Calculated properties

| Formula | Symmetry | Case | Functional | Remark | Result | observed |
|---|---|---|---|---|---|---|
| Nb6PtAl | Pm-3 | - | DFT-PBEsol | without LO-TO splitting | top zone-centre optical mode 299 cm-1 | - |
| MgLi2SnTe4 | I-4 | - | DFT-r2SCAN | - | calculated energy band gap 1.55 eV | - |
| Ba2MgB2O6 | C2/m | - | HSE06+BSE | - | Eb^exc of the direct-exciton ground state 0.797 eV; index of refraction at 589 nm (excitons included) 1.914 | - |
| delafossite LaCuO2 | - | under uniaxial strain of +3% in the [11-20] direction, other dimensions fixed | MACE-MPA-0 (machine-learned potential) | without LO-TO splitting | top zone-centre optical mode 608 cm-1 | unstrained LaCuO2 (3-layer polytype, R-3m): highest zone-centre phonon 652 cm⁻¹ (powder, Raman) |
| BaSr2As2 | P-3m1 | - | DFT-r2SCAN | - | static εr 14.7 | - |
| MoN2 | P-6m2 | -2% biaxial strain in the (0001) plane | rVV10 | - | strain-induced change in total energy 15.53 meV per atom; mean biaxial stress (tension positive) -12.88 GPa | - |
| Zn2TiSnO6 | R3 | - | SevenNet-0+D3(BJ) (machine-learned potential) | - | lowest optical-branch frequency at the BZ center (negative for an imaginary mode) 116.0 cm-1 | - |
| Sc2RuSn | P4/mmm | - | DFT-PBEsol | without LO-TO splitting | top zone-centre optical mode 279 cm-1 | - |
| WC-type ruthenium monoboride | - | biaxial ε∥ = +2.4%, (11-20) plane | DFT-PBEsol | - | lowest optical-branch frequency at the BZ center (negative for an imaginary mode) 507.6 cm-1 | - |
| MgSn2Bi2 | Cmc21 | - | DFT-r2SCAN | doubtful | electronic DOS in a window of about ±0.4 eV centered on the Fermi energy 0.409 states/eV per atom | - |
| Cr2Ir5Au | I4/mmm | - | DFT-PBEsol | - | mean atomic volume 13.8 Å3/atom | - |
| ScAlN2 | P-4m2 | at 4 GPa | DFT-r2SCAN | - | mean atomic volume 12.1 Å3/atom | - |